First-principles data

Calculations on Ga2Ge2Te5 in P-3m1 with r²SCAN+SOC (remark: doubtful: it includes the strain energy of another functional's geometry) yield an enthalpy of formation of -0.1 eV atom⁻¹.
With r²SCAN+SOC, we obtain for SnSe2 in P-3m1 (on the lattice of SnS2) a calculated electronic band gap of 0.4 eV. In the lab, unstrained SnSe2 (P-3m1) shows a band gap of 1.05 eV (approximate value).
Calculations on GaAl5PSb4As in Pm (-0.75% biaxial strain in the (100) plane) with PET-OMat-S (machine-learned potential) yield a strain energy E_s of 1.067 meV atom⁻¹ and an average in-plane stress (tensile positive) of -0.847 GPa.
Calculations on Zn2Li3 in R-3m with PBE yield a calculated electronic band gap of 0.0 eV.
Calculations on InOF in Fddd (+6.75% shear strain between [100] and [010]) with vdW-DF-C09 yield a strain energy E_s of 12.50 meV atom⁻¹ and a τ_shear of 4.604 GPa.
Calculations on W2SSe2Te in Cm with r²SCAN+rVV10 yield a calculated smallest valence-to-conduction band gap at the same k-point of 1.352 eV.
Calculations on Li2Co3Ni3C2 in P-4m2 with RPBE yield a calculated electronic band gap of 0.0 eV.
Calculations on wurtzite BeO (+1.2% biaxial strain in the (0001) plane) with PBE (remark: without LO-TO splitting) yield a maximum zone-center phonon frequency (no LO-TO splitting) of 846 cm⁻¹. Measurements on unstrained BeO (bromellite, P63mc) find a highest zone-centre phonon of 1097 cm⁻¹ (Raman).
With PBE, we obtain for body-centered tetragonal In (at 4 GPa) a density of electronic states g(E) within roughly 0.2 eV on either side of the Fermi level of 0.437 states/eV per atom, a ⟨v_F⟩ of 15.31 10⁵ m/s, a direction-averaged Drude plasma frequency of 10.91 eV, a ħω_p,ab of 11.12 eV, a c-axis unscreened plasma energy of 10.47 eV and an orientationally averaged ρλ figure of merit of 6.827 10⁻¹⁶ Ω m². When In (I4/mmm) at ambient pressure is measured, the plasma energy is 10.9 eV (unrestricted Drude plus two-Lorentz fit).
Calculations on NbWTaSi6 in I4mm with PBE yield an enthalpy of formation of -0.4 eV atom⁻¹.
Calculations on GdAg3Si2 in P6/mmm with MACE-MPA-0 (machine-learned potential) yield an elastic stiffness constant C44 of 34.25 GPa.
Calculations on InAuS in Pma2 with rVV10 yield a volume of 28 Å³/atom.
Calculations on ordered Sb2Se0.5Te2.5 in P1 (+1% biaxial strain in the (100) plane) with r²SCAN+D3(BJ) yield a longest Sb bond length in the first coordination shell of 3.230 Å and a strain component in the direction normal to (100) of -0.479 %.
Calculations on W2ZnMgO8 in P2 (+2% biaxial strain in the (001) plane) with PBE yield a calculated electronic band gap of 3.0 eV.
Calculations on Al2NP in P3m1 (-3% biaxial strain in the (0001) plane) with optB88-vdW yield a calculated electronic band gap of 0.0 eV.
Calculations on GaPSe4 in I-4 with PBE yield a volume of 28 Å³/atom.
Calculations on a nanosheet of WS2 with revPBE yield a mean in-plane stiffness (2D Young's modulus) of 134.8 N/m.
With r2SCAN, we obtain for quartz (SiO2) in P3221 (+1.2% biaxial strain in the (0001) plane) a m_e* of 0.50 m_e. Experimentally, SiO2 (amorphous) has an electron mass of 0.5 m_e (film, tunnelling effective mass, thermally grown thin oxide, Fowler-Nordheim tunnelling).
Calculations on L10 FePd in P4/mmm (spins alternating (100) planes) with PBE yield a density of electronic states g(E) within roughly 0.4 eV on either side of the Fermi level of 1.045 states/eV per atom and a maximum spin magnetic moment on a single atom of 2.842 μB. Experimentally, FePd (P4/mmm) has an ordered moment of 3.01 μB (for Fe, extrapolated from room temperature to 0 K, by neutron diffraction).
Calculations on Hg5Ca in P6/mmm with RPBE yield a density of electronic states g(E) within roughly 0.2 eV on either side of the Fermi level of 0.369 states/eV per atom.
Calculations on Al2GaInN4 in I-4 with LDA yield a unit-cell edge length a of 4.524 Å, a unit-cell parameter c of 8.980 Å, a calculated density of 5.323 g/cm^3, an average nearest-neighbor distance ⟨d_NN⟩ of 1.918 Å, a shortest bond length from In to its first coordination sphere of 2.113 Å and a longest In bond length in the first coordination shell of 2.113 Å.
With PET-OMat-S (machine-learned potential), we obtain for NiRuFe2 in P4/mmm (remark: not the ground state) a bulk elastic modulus of 155 GPa.
With GFN1-xTB (tight binding), we obtain for ordered AlP0.25As0.75 in P-43m (+2% uniaxial strain along [001]) a strain energy E_s of 1.492 meV atom⁻¹ and a tension-positive uniaxial stress of 1.150 GPa.
Calculations on PtCu5 in C2/m with r2SCAN yield a unit-cell edge length a of 10.75 Å, a cell length b of 2.692 Å, a unit-cell parameter c of 5.231 Å, a calculated density of 11.60 g/cm^3, an average nearest-neighbor distance ⟨d_NN⟩ of 2.522 Å and a ∠(a, c) of the conventional cell of 104.0 degrees.
Calculations on Fe6PtNi in P4/mmm with PET-OMat-S (machine-learned potential) (remark: doubtful: it relaxed to a cell whose proportions differ from the given one's by over 8%) yield a min. optical phonon freq. at Γ (imag. as negative) of 112.9 cm⁻¹.
Calculations on Pb3Zn2S3Se2 in Cm with PBE (remark: doubtful: it includes the strain energy of another functional's geometry) yield an enthalpy of formation of -0.5 eV atom⁻¹.
With PBE, we obtain for SrRuO3 in I4/mcm a density of electronic states g(E) within roughly 0.2 eV on either side of the Fermi level of 0.451 states/eV per atom and a spin polarisation near the Fermi level of -32.29 %.
With PBEsol, we obtain for GaRbH4 in I-4m2 a m_e* of 0.38 m_e.
Calculations on InGa2AlSe6 in R3 (-3% uniaxial strain along [0001]) with LDA yield a volume of 21 Å³/atom.
Calculations on HfZrSr2O6 in P4/mmm (on the lattice of Sr2ZrTiO6) with PBE (remark: doubtful) yield a m_h* (harmonic average over directions) of 1.239 m_e.
With GFN1-xTB (tight binding), we obtain for B3NP2 in P3m1 (+1.5% uniaxial strain along [11-20], other dimensions held) a strain energy E_s of 2.670 meV atom⁻¹ and a tension-positive uniaxial stress of 5.586 GPa.
Calculations on MoZrN2 in R-3m (+6.75% shear strain between [0001] and [11-20]) with PBE yield an average nearest-neighbor distance ⟨d_NN⟩ of 2.164 Å, a shortest bond length from Zr to its first coordination sphere of 2.185 Å and a longest Zr bond length in the first coordination shell of 2.292 Å.